{"formula": "Tl2Ti4O9", "sg": "C2/m, #12", "xc": "r²SCAN+rVV10", "heat of formation [eV atom⁻¹]": -2.9}
{"formula": "KSrSc4Au6Ge6", "sg": "P3, #143", "xc": "r2SCAN", "heat of formation [eV atom⁻¹]": -0.6}
{"formula": "Na2PtCuAl4Ge2", "sg": "I4/mmm, #139", "xc": "PBEsol", "heat of formation [eV atom⁻¹]": -0.4}
{"formula": "Nb16InPbSi6C8", "sg": "P-62m, #189", "xc": "r2SCAN", "heat of formation [eV atom⁻¹]": -0.6}
{"formula": "Ba24Zr3RuO31S", "sg": "Pmm2, #25", "xc": "r2SCAN", "heat of formation [eV atom⁻¹]": -2.8}
{"formula": "PdGe11O24", "sg": "C2", "xc": "r²SCANh", "heat of formation [eV atom⁻¹]": -1.7}
{"formula": "KTa3Si6N12", "sg": "P-62m, #189", "xc": "r²SCAN+rVV10", "heat of formation [eV atom⁻¹]": -1.3}
{"formula": "Hf2PN2", "sg": "P63/mmc, #194", "xc": "r2SCAN", "heat of formation [eV atom⁻¹]": -1.5}
{"formula": "CoSc9Al2Ta3Nb9O48", "sg": "P1", "xc": "r2SCAN", "heat of formation [eV atom⁻¹]": -3.2}
{"formula": "Cd2Ir2O7 pyrochlore", "xc": "r2SCAN", "heat of formation [eV atom⁻¹]": -1.0}
{"formula": "KBaBiSnO6", "sg": "F-43m, #216", "xc": "r2SCAN", "heat of formation [eV atom⁻¹]": -1.8}
{"formula": "Tb3Ni7B2", "sg": "P63/mmc", "xc": "r2SCAN", "heat of formation [eV atom⁻¹]": -0.5}
{"formula": "D023 MnPd3", "xc": "r2SCAN", "heat of formation [eV atom⁻¹]": -0.4}
{"formula": "RbHf6N7", "sg": "P3m1, #156", "xc": "r2SCAN", "heat of formation [eV atom⁻¹]": -1.7}
{"formula": "M-type LuTaO4", "sg": "C2/c", "xc": "r2SCAN", "heat of formation [eV atom⁻¹]": -3.5}
{"formula": "RhAl", "sg": "P213, #198", "xc": "r2SCAN", "heat of formation [eV atom⁻¹]": -1.0, "lab value": "RhAl (Pm-3m): formation enthalpy = -212.7 kJ/mol (powder, direct synthesis calorimetry)"}
{"formula": "Mg2Zr5Ta2N10", "sg": "R-3m, #166", "xc": "r2SCAN", "heat of formation [eV atom⁻¹]": -1.6}
{"formula": "CaIn2O4", "sg": "Fd-3m, #227", "xc": "HSE06", "heat of formation [eV atom⁻¹]": -2.0}
{"formula": "ZnBeO2", "sg": "P41212", "xc": "HSE06", "heat of formation [eV atom⁻¹]": -2.1}
{"formula": "Lu4BiSb3", "sg": "Pm-3m, #221", "xc": "r²SCAN+rVV10", "heat of formation [eV atom⁻¹]": -1.1}
{"formula": "Na3ScGe2Se6", "sg": "P312", "xc": "r²SCAN+rVV10", "heat of formation [eV atom⁻¹]": -1.1}
{"formula": "TiBrCl", "sg": "R3m, #160", "xc": "r²SCAN+rVV10", "heat of formation [eV atom⁻¹]": -1.6}
{"formula": "LiLa2NiO6", "sg": "R-3, #148", "xc": "r2SCAN", "heat of formation [eV atom⁻¹]": -2.5}
{"formula": "MoO3", "sg": "R3", "xc": "r²SCAN+U", "heat of formation [eV atom⁻¹]": -1.9, "lab value": "MoO3 (MoO3 type, Pnma): formation enthalpy = -745.6 kJ/mol (298 K)"}
{"formula": "RbBa2O(PO4)", "sg": "I4/mcm, #140", "xc": "r2SCAN", "heat of formation [eV atom⁻¹]": -2.8}
{"formula": "B3AsO6", "sg": "Cc", "xc": "r2SCAN", "heat of formation [eV atom⁻¹]": -2.2}
{"formula": "Ba2Ru2Cu4As5", "sg": "I4/mmm, #139", "xc": "r2SCAN", "heat of formation [eV atom⁻¹]": -0.5}
{"formula": "Cs8Zn8Mo12O47(O2)", "sg": "P1, #1", "xc": "r2SCAN", "heat of formation [eV atom⁻¹]": -2.1}
{"formula": "ScTi2N3", "sg": "C2/m", "xc": "r2SCAN", "heat of formation [eV atom⁻¹]": -2.0}
{"formula": "Ba2AgTaO5", "sg": "Cmcm, #63", "xc": "r2SCAN", "heat of formation [eV atom⁻¹]": -2.7}
{"formula": "Pt3Ag2B", "sg": "Cmcm, #63", "xc": "r²SCAN+D4", "heat of formation [eV atom⁻¹]": -0.2}
{"formula": "Co2TaN3", "sg": "Cmc21", "xc": "r2SCAN", "heat of formation [eV atom⁻¹]": -0.4}